Calculations on a film with its surfaces parallel to the (100) planes of RuP (~8 Å thick) with DFT-PBEsol yield a DOS within ~0.2 eV of E<sub>F</sub> of 0.802 states/eV per atom.

With DFT-PBE, we obtain for a 2D slab of HfSSe a unit-cell edge length a of 3.722 Å and a distance between the outermost atomic planes of 3.018 Å.

Calculations on the (100) SnSiO<sub>4</sub> surface (space group No. 113) (slab thickness = 9.1 Å) with DFT (LDA) yield a computed E<sub>gap</sub> of 1.62 eV.

Calculations on the (11-20) AlCu surface (space group No. 187) (slab thickness = 12.4 Å) with DFT-r2SCAN (remark: doubtful: it includes the strain energy of another functional's geometry) yield a surface energy γ of 1.24 J/m^2.

With DFT-PBEsol, we obtain for a Mg atom occupying a Sn lattice site in Si<sub>2</sub>GeSn (space group No. 156) (x_Mg = 11.1%) a unit-cell edge length a of 3.992 Å, a unit-cell parameter c of 6.843 Å, a mean dopant-site bond length (CN = 4) of 2.542 Å and an atomic volume change ΔΩ/Ω<sub>0</sub> of -1.152 %.

With DFT-r2SCAN, we obtain for α-CsPbBr<sub>3</sub> an atomic volume of 41.8 Å3/atom. When CsPbBr3 (Pm-3m) is measured, the volume is 40.45 Å³/atom (diffraction).

Calculations on a 2D slab of ZrTiS<sub>2</sub>Se<sub>2</sub> (space group No. 6) (layer count 2) with DFT-PBE yield an electron work function of 5.43 eV.

Calculations on RbO<sub>3</sub> (space group No. 140) with DFT-PBE yield an atomic volume of 20.0 Å3/atom.

With MACE-MPA-0 (machine-learned potential), we obtain for a neutral In-on-Cu antisite in delafossite CuInO<sub>2</sub> (space group No. 166) (28-atom supercell, referenced to the pure elements) a formation enthalpy of 0.00 eV.

With DFT-r2SCAN, we obtain for an Al atom occupying a Ge lattice site (site 2 of 2) in Ge<sub>5</sub>HfN<sub>8</sub> (space group No. 82) (site fraction 1/10) a substitutional energy of -1.64 eV.

Calculations on a neutral Nb-on-Sn antisite in cubic Nb<sub>3</sub>Sn (Sn-rich limit, 32-atom supercell) with PET-MAD-S 1.6 (machine-learned potential) yield a formation enthalpy of 1.29 eV.

Calculations on the (110) CaF2-type NiSi<sub>2</sub> surface (slab thickness = 9.6 Å) with DFT-PBE (remark: doubtful) yield a DOS within ~0.2 eV of E<sub>F</sub> of 0.333 states/eV per atom.

Calculations on a neutral Nb-site vacancy (site 2 of 2) in TaNb<sub>3</sub>N<sub>4</sub> (space group No. 187) (supercell size: 32 atoms) with DFT-r2SCAN yield a DOS within ~0.4 eV of E<sub>F</sub> of 0.220 states/eV per atom.

Calculations on CuNiSe<sub>2</sub> (space group No. 156) with DFT-PBEsol yield a heat of formation of -0.14 eV per atom.

Calculations on the (001) Na<sub>3</sub>AsS<sub>4</sub> surface (space group No. 114) (slab thickness = 14.4 Å) with rev-vdW-DF2 yield an E<sub>vac</sub> − E<sub>VBM</sub> of 6.06 eV.

With DFT-PBEsol, we obtain for GaAl<sub>2</sub> (space group No. 12) a minimum nearest-neighbour distance of 2.823 Å.